Calculated properties

LiSi₂BO₆ (P1, no. 1) was studied in DFT-r2SCAN, where its average volume per atom equals 10.6 Å³ per atom. Measurements on LiSi2BO6 (P21) find a volume of 11.12 Å³/atom (diffraction).
BiSnGaBa (I4/mmm, no. 139) was studied in DFT-r2SCAN, where its average volume per atom equals 32.1 Å³ per atom.
Within DFT-r2SCAN, InCs₂SbCl₆ (R-3, no. 148) is found to have an average volume per atom of 35.0 Å³ per atom.
Within DFT-HSE06, SnSrAg₂S₄ (I222, no. 23) is found to have an average volume per atom of 24.3 Å³ per atom.
Within DFT-PBE, Rh3Sn (Pm-3m) is found to have an average volume per atom of 15.5 Å³ per atom.
Tl₂OsFeSc₄ (P4/mmm, no. 123) (spin polarization neglected) was studied in DFT-r2SCAN, where its average volume per atom equals 19.4 Å³ per atom.
LaAgCdCl6 (P-3) was studied in r²SCAN+rVV10, where its average volume per atom equals 22.4 Å³ per atom.
Within DFT-r2SCAN, Pd₂NiFe (I4/mmm, no. 139) is found to have an average volume per atom of 13.3 Å³ per atom.